At the PBEsol level, a RbCsSe(100) slab [P4/nmm] (11.5 Å slab) shows a surface energy σ of 0.20 J/m².

At the r²SCAN level, AlInP2 [Cm] shows a G_VRH of 42.15 GPa, a VRH Young's modulus of 107.3 GPa, a ν (Hill average) of 0.273, a Vickers hardness H_V from an empirical formula of 6.365 GPa, a polycrystalline P-wave velocity of 6.056 km/s and a S-wave velocity of the polycrystalline material of 3.382 km/s.

According to optB86b-vdW, a WTiGe2Si2(110) slab [F222] (8.2 Å slab) (remark: doubtful: it includes the strain energy of another functional's geometry) has a surface energy σ of 2.06 J/m².

At the RPBE level, a ZnAu(10-10) slab [P6_3/mmc] (3.4 Å slab) (remark: doubtful: it includes the strain energy of another functional's geometry) shows a surface energy σ of 0.48 J/m².

According to PBEsol, the (11-20) surface of TaNbCN [R-3m] (6.3 Å film) has a work function φ of 3.91 eV.

At the PBE level, a Mo5Ti(101) slab [P4/mmm] (9.0 Å slab) shows a work function φ of 3.75 eV.

At the r²SCAN level, the (110) surface of GdS [Fm-3m] (7.8 Å film) (remark: not the ground state) shows a magnetic moment of 3.66 Bohr magnetons per atom.

According to PBE, the (001) surface of KNa2AuO2 [Pnnm] (4.0 Å film) has an EA of 0.86 eV.

According to LDA, GeSi3C4 [P-43m] has a calculated band gap of 1.66 eV.

According to PBE, V2ErGdO8 [I-4m2] has an enthalpy of formation of -2.94 eV per atom.

According to r2SCAN+D3(BJ), Te [P3_121] has a calculated lowest direct bandgap of 0.502 eV. As measured, it has a band gap of 0.34 eV (300 K).

According to HSE06@PBE, a sheet of Ga2SeS [P3m1] (2 layers) (remark: doubtful) has an EA of 3.38 eV.

At the PBEsol level, InCu2ScO4 [C2/m] shows a G_VRH of 38.76 GPa, a VRH Young's modulus of 106.4 GPa, a ν (Hill average) of 0.373, a polycrystalline P-wave velocity of 5.884 km/s and a S-wave velocity of the polycrystalline material of 2.650 km/s.

At the LDA level, Ge4S2TeSe [Pc] shows an average electron effective mass of 0.32 m₀.

At the LDA level, a sheet of Sc4Sb4Se8Te3S (remark: doubtful: it includes the strain energy of another functional's geometry) shows a mixing enthalpy ΔH_mix with respect to ScSbSe2Te and ScSbSe2S in the same 2D structure of -2.257 meV per atom.

According to MEAM (force field), a Ni2Mn(110) slab [I4/mmm] (5.6 Å slab) has a surface energy σ of 1.82 J/m².

According to LDA, a 2D sheet of C [R-3m] (number of layers: 3) has a cleavage energy E_cl of 0.15 J/m².

At the PBE level, a PdCoAs(100) slab [Pnma] (13.0 Å slab) shows a calculated band gap of 0.00 eV.

According to LDA, KCl [Pm-3m] has a static dielectric constant κ of 6.9. Measurements on KCl (NaCl structure, Fm-3m) find a static permittivity of 4.68.

According to PBEsol, an Al7Co(110) slab [P2/m] (12.1 Å slab) has a work function φ of 4.09 eV.

According to PBE, the (110) surface of Mo2Cr [I4/mmm] (4.3 Å film) (remark: doubtful) has a work function φ of 4.43 eV.

At the r²SCAN level, a Co_Ga center in AlGaO3 [R-3] (substituted fraction x = 1/8) (remark: doubtful) shows a calculated widest band gap in the vicinity of the Fermi level of 1.459 eV. In experiments on AlGaO3 (alloy, R-3c), the band gap is 6.45 eV (film, XPS energy-loss onset).

At the PBE+D3 level, a neutral Cd interstitial in MgCdZn2O4 [P3m1] (32-atom cell) shows a calculated widest band gap in the vicinity of the Fermi level of 0.301 eV and a calculated energy separation between the highest filled and lowest empty states of 0.293 eV.

At the PBE level, a neutral Mo_W center in MoWSeTe3 [P3m1] (relative to the pure elements, supercell of 24 atoms) (remark: doubtful: it includes the strain energy of another functional's geometry) shows a formation enthalpy of -0.45 eV.